## Zr15C11NO3 (Cm)
r2SCAN results
a: 5.747 Å
lattice parameter b: 9.955 Å
lattice parameter c: 13.63 Å

## NbIr (P4/mmm)
r2SCAN results
a: 2.863 Å
lattice parameter c: 3.871 Å
calculated density: 14.92 g/cm3
mean nearest-neighbour (NN) spacing: 2.801 Å
avg. distance from Nb to its 12 NNs: 2.821 Å
experimental value: a = 2.85, c = 3.861 Å (diffraction), density = 15.2 g/cm³ (L1_0)

## α-strontium metasilicate (C2/c), S_O center (site 4 of 5), substituted fraction x = 1/18
r2SCAN results
a: 12.74 Å
lattice parameter b: 7.228 Å
lattice parameter c: 11.11 Å
average distance from the impurity site to its closest neighbour: 2.037 Å
ΔV_atom/V_atom: 4.934 %

## KCdCl3 (Imma), O substituting for Cl (4-fold site), 1 in 18
HSE06 results
a: 7.218 Å
lattice parameter b: 10.26 Å
lattice parameter c: 7.219 Å
mean distance between the dopant and its 2 nearest neighbours: 2.261 Å
ΔV_atom/V_atom: -2.477 %

## Ga2InAsSb2 (Pm), Ge_As center (next to 4 Ga), substituted fraction x = 1/4
r2SCAN results
a: 7.483 Å
lattice parameter b: 4.312 Å
lattice parameter c: 10.66 Å
mean distance between the dopant and its 4 nearest neighbours: 2.478 Å
ΔV_atom/V_atom: -0.267 %

## Pt8Ir (I4/mmm)
r2SCAN results
a: 8.345 Å
lattice parameter c: 3.921 Å
calculated density: 21.32 g/cm3
mean nearest-neighbour (NN) spacing: 2.760 Å
shortest nearest-neighbor distance: 2.754 Å

## tetradymite-type Sb2SeTe2 (R-3m), Pd_Sb center, substituted fraction x = 1/14
r2SCAN+rVV10 results
a: 4.172 Å
lattice parameter c: 30.09 Å
mean distance between the dopant and its 6 nearest neighbours: 2.732 Å
ΔV_atom/V_atom: -2.999 %

## PbSi5Ge6 (P3m1), P_Ge center (site 2 of 6), substituted fraction x = 1/18
r2SCAN results
a: 3.973 Å
lattice parameter c: 19.95 Å
mean distance between the dopant and its 4 nearest neighbours: 2.528 Å
ΔV_atom/V_atom: -0.274 %

## Sn4TaTi (I4/mcm), Ta-site vanadium, substituted fraction x = 1/4
r2SCAN results
a: 6.898 Å
lattice parameter c: 11.24 Å
mean distance between the dopant and its 10 nearest neighbours: 2.852 Å
ΔV_atom/V_atom: -1.228 %

## B2 RuTi (Pm-3m), Nb_Ru center, substituted fraction x = 1/16
r2SCAN results
a: 3.076 Å
mean distance between the dopant and its 8 nearest neighbours: 2.679 Å
ΔV_atom/V_atom: 0.888 %

## ordered Sc0.5In0.5N (P4mm)
r2SCAN results
a: 3.236 Å
lattice parameter c: 13.78 Å

## HfLi2TeO6 (R3)
r2SCAN results
a: 5.154 Å
lattice parameter c: 13.82 Å
experimental value: a = 5.162, c = 13.782 Å (295 K, powder XRD)

## D011 nickel trialuminide, Fe_Al center (3-fold site), substituted fraction x = 1/24
r2SCAN results
a: 6.607 Å
lattice parameter b: 7.279 Å
lattice parameter c: 4.732 Å
mean distance between the dopant and its 3 nearest neighbours: 2.505 Å
ΔV_atom/V_atom: -0.659 %

## Co8Ta3Ti (P-4m2)
r2SCAN results
a: 4.763 Å
lattice parameter c: 6.725 Å

## vanadium dioxide (VO2) (I4/m)
r2SCAN results
a: 10.03 Å
lattice parameter c: 2.839 Å
calculated density: 3.860 g/cm3
mean nearest-neighbour (NN) spacing: 1.840 Å
shortest nearest-neighbor distance: 1.829 Å
experimental value: a = 8.476, c = 3.824 Å (VO2 (A_H)); VO2 (monoclinic, P21/c): density = 4.65 g/cm³ (X-ray density)

## SnSi4C2Ge3 (Cm)
r2SCAN results
a: 6.357 Å
lattice parameter b: 18.51 Å
lattice parameter c: 3.542 Å

## Al6Co5Ir (C2/m), Ni_Co center (site 1 of 3), substituted fraction x = 1/15
PBEsol results
a: 4.050 Å
lattice parameter b: 12.15 Å
lattice parameter c: 5.705 Å
mean distance between the dopant and its 8 nearest neighbours: 2.486 Å
ΔV_atom/V_atom: 0.285 %

## ordered Sn0.5Ge0.125Si0.375 (Amm2)
r2SCAN results
a: 4.277 Å
lattice parameter b: 8.500 Å
lattice parameter c: 12.09 Å

## Ir5Ru7 (P3m1), Ni_Ru center (site 3 of 7), 4.76% Ni doping
r2SCAN results
a: 2.713 Å
lattice parameter c: 25.86 Å
mean distance between the dopant and its 12 nearest neighbours: 2.667 Å
ΔV_atom/V_atom: -0.478 %

## AlAsSiS, Ga_Al center in a sheet, substituted fraction x = 1/12
HSE06 results
a: 3.640 Å
vertical height h between the lowest and highest atoms: 4.522 Å
mean distance between the dopant and its 4 nearest neighbours: 2.381 Å
change in the in-plane area per atom: 0.068 %

## TiNi12 (I4/mmm)
PBEsol results
a: 7.945 Å
lattice parameter c: 4.565 Å

## Al4NiPt3 (P4/mmm), Cu_Pt center (14-fold site), substituted fraction x = 1/12
r2SCAN results
a: 5.885 Å
lattice parameter c: 3.165 Å
mean distance between the dopant and its 14 nearest neighbours: 2.792 Å
ΔV_atom/V_atom: -0.509 %

## Bi2Mg2NaK (P4mm), As_Bi center (site 1 of 2), substituted fraction x = 1/8
r2SCAN results
a: 4.783 Å
lattice parameter c: 8.062 Å
mean distance between the dopant and its 4 nearest neighbours: 2.719 Å
ΔV_atom/V_atom: -2.526 %

## Rh7V (Fm-3m)
r2SCAN results
a: 7.575 Å